DFT results

At the PBEsol level, the (010) facet of monoclinic V3Se4 [C2/m] (8.3 Å slab) (remark: not the ground state; doubtful) shows a mean NN distance of 2.401 angstrom, a height difference between the highest and lowest nuclei in the film of 7.577 angstrom and a shortest interatomic distance d_min of 2.340 angstrom.
According to r2SCAN, the (11-20) surface of AuCu3Sn2Bi2 [P3m1] (8.6 Å film) has an E_vac − E_F of 4.46 eV.
At the HSE06 level, tetragonal ScPd14Ag [P4/mmm] shows a density of electronic states g(E) within roughly 0.4 eV on either side of the Fermi level of 0.794 states/eV per atom.
At the rev-vdW-DF2 level, Bi substituting for Sn in CaNi4Sn2 [I4/mcm] (1 in 8) shows a density of electronic states g(E) within roughly 0.4 eV on either side of the Fermi level of 0.667 states/eV per atom.
At the PBEsol level, orthorhombic Fe2Co7Al3 [Immm] shows a spin polarization near E_F of -32.67 %, a Voigt–Reuss–Hill shear modulus of 102.4 GPa, a Hill Young's modulus E_H of 263.5 GPa, a largest normal-mode wavenumber at the simulation cell's Brillouin-zone center of 374.7 cm⁻¹, a largest local magnetic moment (spin contribution) of 2.702 Bohr magnetons and an E_mix (ref. Fe3Al and Co3Al, both Fm-3m) of -94.22 meV atom⁻¹.
At the AM05 level, the (001) facet of tetragonal Mo2VO6 [P42/mnm] (16.6 Å slab) shows a calculated band gap E_g of 0.00 eV.
At the rMS-RPBEl level, a neutral N-on-P antisite in tetragonal Al5NP4 [I-4] (relative to the pure elements, supercell of 30 atoms) (remark: doubtful: it includes the strain energy of another functional's geometry) shows a defect formation enthalpy ΔH_f of -0.11 eV.
According to r2SCAN, C replacing O in cubic SrCu7O12 [Im-3] (site fraction 1/24) has a density of electronic states g(E) within roughly 0.4 eV on either side of the Fermi level of 0.451 states/eV per atom.
At the r2SCAN+SOC level, the (001) surface of Sn3Ge4 [C2/m] (12.8 Å film, hydrogen-capped) shows an electron affinity of 3.87 eV.
According to r2SCAN, FeB4O7 [Cmcm] has a calculated maximum bandgap in the neighbourhood of the Fermi energy of 1.383 eV and a calculated occupied-unoccupied gap of 0.851 eV.
According to LDA, the neutral As vacancy in tetragonal Sc3As2Te [I4/mmm] (30-site supercell) has a density of electronic states g(E) within roughly 0.4 eV on either side of the Fermi level of 0.460 states/eV per atom.
At the rev-vdW-DF2 level, Te replacing P in hexagonal Ti2PBi [P63/mmc] (site fraction 1/8) shows a density of electronic states g(E) within roughly 0.4 eV on either side of the Fermi level of 0.541 states/eV per atom.
Measurements on KCl (Fm-3m) find a shear modulus of 10.2 GPa (polycrystal, 99% dense), a Young's modulus of 24.25 GPa (NaCl structure, polycrystal, 298 K, Voigt-Reuss-Hill average of single-crystal constants, from single-crystal elastic constants), a C11 of 39.8 GPa (rock-salt, single crystal, 293 K), a C12 of 6.6 GPa (rocksalt), a C44 of 6.2 GPa (rock-salt, single crystal, 293 K) and a Poisson's ratio of 0.259 (298.15 K). According to PBEsol, KCl has a Voigt–Reuss–Hill shear modulus of 10.20 GPa, a Hill Young's modulus E_H of 25.99 GPa, an elastic modulus C11 of 45.23 GPa, an elastic modulus C12 of 6.17 GPa, an elastic modulus C44 of 6.40 GPa and a Voigt-Reuss-Hill Poisson ratio ν_VRH of 0.274.
At the HSE06 level, the neutral C vacancy (site 2 of 2) in monoclinic Zr5C4N [C2/m] (30-site supercell) shows a density of electronic states g(E) within roughly 0.4 eV on either side of the Fermi level of 0.182 states/eV per atom.
According to PBEsol, monoclinic Ag4AlInGa2S8 [C2/m] (remark: doubtful) has an electron effective mass m* of 0.37 m0.
According to r2SCAN, La2FeZnC [P4/mmm] has a cell length a of 5.344 angstrom and a c of 3.659 angstrom.